Calculated properties

- Ti6Mn3TlCd2 (Cmmm): DFT (PBEsol) calculated VBM–CBM gap 0.00 eV
- NbFe2 (I4/mmm): DFT (PBEsol) calculated VBM–CBM gap 0.00 eV
- ZrScRh10 (C2/m), -0.75% uniaxial deformation along [100]: HISS calculated VBM–CBM gap 0.00 eV
- cesium silver bismuth bromide double perovskite, under biaxial strain of +1.5% in the (001) plane, other dimensions fixed: DFT (PBEsol) calculated VBM–CBM gap 1.08 eV [expt.: unstrained Cs2AgBiBr6 (double perovskite, Fm-3m): band gap 1.95 eV (diffuse reflectance)]
- Ni3In2Ge (P6/mmm), in the Ni3In2Sn lattice: HISS calculated VBM–CBM gap 0.00 eV
- Bi4O2S2TeSe (Cm): HSE06+D3(BJ) calculated VBM–CBM gap 0.95 eV
- In3BN3P (P3m1): r2SCANh calculated VBM–CBM gap 0.19 eV
- BaSrCu (I4mm): HISS calculated VBM–CBM gap 0.00 eV
- TiNbIr6 (P4/mmm): hybrid DFT (HSE06) calculated VBM–CBM gap 0.00 eV
- AlTaO4 (aluminum tantalate) (Cmmm): RS-DDH calculated VBM–CBM gap 4.06 eV
- ordered Mg0.4Zn0.6S (I-4m2): hybrid DFT (HSE06) calculated VBM–CBM gap 3.71 eV
- ordered In0.75Al0.25N (P-43m): optB88-vdW calculated VBM–CBM gap 0.53 eV